Calculated properties

| Compound | Symmetry | System | Method | c-axis lattice thermal conductivity at room temperature from the Boltzmann transport equation with r2SCAN [W/mK] | experiment |
|---|---|---|---|---|---|
| 2H-WSe<sub>2</sub> | - | temperature: 300 | r2SCAN+rVV10 | 2.73 | thermal conductivity = 2.2 W/(m K) (along c, 295 K, time-domain thermoreflectance) |
| monoclinic SnMgAsP | No. 9 | temperature: 300 | r2SCAN | 15.06 | - |
| monoclinic MgAg<sub>2</sub>GeO<sub>4</sub> | No. 7 | temperature: 300 | r2SCAN | 0.80 | - |
| tetragonal ordered Mg<sub>0.2</sub>Zn<sub>0.8</sub>Te | No. 82 | temperature: 300 | r2SCAN+rVV10 | 14.19 | - |